At the DFT-PBEsol level, cubic BaBiO3 (Pm-3m) (P = 6 GPa) shows a volume per atom of 15.9 Å^3/atom. Measurements on BaBiO3 (C2/m) at ambient pressure find a volume of 16.51 Å³/atom (diffraction). According to MS1, monoclinic La4PdO7 (C2/m) (under uniaxial strain of +1% in the [001] direction) has a calculated E_g^dir of 1.426 eV. According to rVV10, orthorhombic CTe2 (Cmce) (remark: without LO-TO splitting) has a top zone-centre optical mode of 1032 cm⁻¹. According to hybrid DFT (HSE06), hexagonal BaAlBO3F2 (P63/m) has a conduction-band effective mass of 0.45 m_0.